AcOH in R-3m by hybrid DFT (HSE06) => calculated widest gap near the Fermi level 4.417 eV, calculated gap between filled and empty levels 4.417 eV
WIn2TlO3F3 in R3, rhombohedral by DFT (PBEsol) => volume 17.3 Å³ per atom
Mo2Ta in P4/mmm, tetragonal by HSEsol => density of states within about 0.4 eV of the Fermi level 0.424 states/eV per atom
Zn4Cd2S3Te3 in P3m1, trigonal, Sb-on-Cd substitution (Sb_Cd) (next to 3 S and 1 Te), site fraction 1/8 by DFT (r2SCAN) => substitution energy 2.75 eV
FeSi-type AlPt, Ir-on-Al substitution (Ir_Al), site fraction 1/32 by hybrid DFT (HSE06) => substitution energy 3.65 eV
WMoRb2Cl12 in R-3m, rhombohedral by optPBE-vdW (remark: doubtful: it includes the strain energy of another functional's geometry) => formation energy -1.40 eV per atom
GaNi4Zr2Sb in P-3m1, trigonal by DFT (r2SCAN) => density of states within about 0.2 eV of the Fermi level 0.506 states/eV per atom
WNbS4 in P-6m2, Re substituting for Nb, 1 in 4 by DFT (LDA) (remark: doubtful: it includes the strain energy of another functional's geometry) => substitution energy 0.46 eV
TlHgYMg (110) surface in F-43m, cubic, 15.3 Å thick film by HISS+SOC => calculated band gap 0.00 eV
Pd2Ni in P-1 by hybrid DFT (HSE06) => density of states within about 0.4 eV of the Fermi level 0.356 states/eV per atom, spin polarisation near the Fermi level -44.62 %, largest spin moment on one atom 1.404 μB
Ni3Pd2GeSi3 (010) surface in Amm2, orthorhombic, 21.5 Å thick film by vdW-DF3-opt2 => work function 4.99 eV
CuInSn, (101) film, about 11 Å thick ({111} on the underlying cubic axes), with Au for the outermost In by hybrid DFT (HSE06) => calculated band gap 0.00 eV
TaHfVC3 (100) surface in I4mm, tetragonal, 4.7 Å thick film by HISS+SOC => density of states within about 0.2 eV of the Fermi level 0.218 states/eV per atom
monoclinic CoPb2TeO6 in C2/m, monoclinic by DFT (PBEsol) => largest spin moment on one atom 2.478 μB [measured: CoPb2TeO6 (P21/c): ordered moment 2.43 μB (for Co, at 5 K, by neutron diffraction, on a powder)]
SnGeSi2O8 in P-4, tetragonal, neutral Sn-on-Si antisite (Sn_Si), pure-element reservoirs, 24-atom supercell by SevenNet-l3i5+D3(BJ) (machine-learned potential) => formation energy 4.68 eV
AlGa5InAs7 in R3m, rhombohedral, neutral As vacancy (V_As) (site 1 of 7), calculated in a cell of 42 atoms by hybrid DFT (HSE06) => calculated widest gap near the Fermi level 0.231 eV, calculated gap between filled and empty levels 0.000 eV